Simulation summary

According to r²SCAN, the La-Fe-Al compound LaFe₃Al₂ (Cmmm) has an average vacancy-set energy of 1.79 eV.
According to r²SCAN, the (021) surface of Y-Th-Co compound Y₂ThCo (Pnma) has a surface formation energy of 1.13 J/m2.
According to HSEsol, ordered Tl₆Mg₀.₇₅Zn₀.₂₅Cl₈ (Pm3̄m) has a computed E_g (with SOC) of 3.02 eV, a calculated density of 5.21 g cm⁻³ and an energy above the lowest-energy combination of other phases of 21 meV per atom.
According to r²SCAN, Ba₂₄Hf₅ReO₃₆ (barium hafnium rhenium oxide) (P3̄) has a formation energy of -3.03 eV/atom.
According to r2SCAN+U, Cu₃₂Hg₁₅MnO₆₄ (copper mercury manganese oxide) (I4̄) has a volume of 11.0 Å³ per atom.
According to r²SCAN, the (100) surface of rock-salt LaS (Fm-3m) has a surface formation energy of 0.64 J/m2.
According to G₀W₀@r2SCAN, before the exciton, Ca₂PO₃N (Pnma) has a computed G0W0 band gap without excitonic effects of 6.65 eV.
In the lab, LiH (Fm-3m) shows a formation enthalpy of -90.54 kJ/mol (powder, 298.15 K, National Bureau of Standards evaluation of thermochemical measurements). At the r²SCAN level, LiH (lithium hydride) (Fm3̄m) shows a formation energy of -0.47 eV/atom.
According to the study of doping limits (r2SCAN, against HSE06's band edges), ordered Mg₀.₈₇₅Cd₀.₀₆₂₅Zn₀.₀₆₂₅O (P4/mmm) has an E_C − E_F at the n-type doping limit of 1.88 eV and a VBM-referenced Fermi energy at the hole-doping limit of -0.19 eV.
At the r2SCAN+U level, CsCrF₄ (cesium chromium fluoride) (P6̄2m) shows a max. atomic moment of 2.35 μ_B, a saturation magnetization of 0.00 T and a ferromagnetic stabilization energy relative to the lowest competing magnetic order of -17 meV per magnetic atom.
According to r2SCAN+rVV10, against HSE06's band edges, interstitial phosphorus in CsBiHgSe₃ (cesium bismuth mercury selenide) (Cmcm) has an acceptor charge transition level referenced to the VBM of 0.93 eV.
According to r²SCAN, HfZrAs (Pnnm) has an elastic shear modulus of 73 GPa and an elastic modulus of 187 GPa.
According to r2SCAN+U, RbVMo₂O₈ (rubidium vanadium molybdenum oxide) (P3̄m1) has a formation energy of -2.17 eV/atom.
At the r²SCAN level, CuIn3Se5 (P1) shows a volume of 27.4 Å³ per atom.
At the the study of doping limits (r2SCAN, against HSE06's band edges) level, CuCdVO4 (Cmcm) shows an E_C − E_F at the n-type doping limit of 1.40 eV, a VBM-referenced Fermi energy at the hole-doping limit of -0.15 eV and a lower of the two doping limits, each measured into the gap from its band edge of -0.15 eV.
According to r²SCAN, the (0001) surface of Hf₅Ga₂C₃ (hafnium gallium carbide) (R3̄m) has a r2SCAN-calculated hydrogen adsorption energy ΔE_H of -1.56 eV.